TPSS predicts that LaAgPdAu (Pmmm, no. 47) has a V/N of 20.9 Å³ per atom.
GGA-PBEsol gives LaHgBiO (P4/nmm, no. 129) a V/N of 23.3 Å³ per atom.
PET-OMat-S (machine-learned potential) predicts that Ag2AuIn (P4/mmm) has a V/N of 19.0 Å³ per atom.
As measured, unstrained AgAlO2 (P63/mmc) has a volume of 11.09 Å³/atom (diffraction). PET-OMAD-S (machine-learned potential) gives AgAlO$_2$ (P6$_3$/mmc, no. 194) (+3% uniaxial strain along [0001]) a V/N of 11.2 Å³ per atom.
vdW-DF2 gives Nb$_3$W$_5$ (Im-3m, no. 229) a V/N of 17.8 Å³ per atom.
HSE gives In$_4$AlSb$_5$ (I-4, no. 82) a V/N of 33.8 Å³ per atom.
PET-MAD-S 1.6 (machine-learned potential) gives K2Ba2BiSb (P-4m2) (2 + 2 superlattice) a V/N of 47.6 Å³ per atom.
r²SCAN predicts that Mg$_2$AsH (R-3m, no. 166) has a V/N of 15.6 Å³ per atom.
HSE predicts that Sc$_2$Co$_4$BCSi$_2$ (Amm2, no. 38) has a V/N of 11.2 Å³ per atom.
HSE12s gives Na2TlPSe4 (I-42m) (at 4 GPa) a V/N of 24.9 Å³ per atom.
LDA predicts that MgCd$_2$Hg$_2$Te$_5$ (Imm2, no. 44) has a V/N of 33.6 Å³ per atom.
GFN1-xTB (tight binding) predicts that Ti$_3$VCN$_3$ (R3m, no. 160) has a V/N of 8.7 Å³ per atom.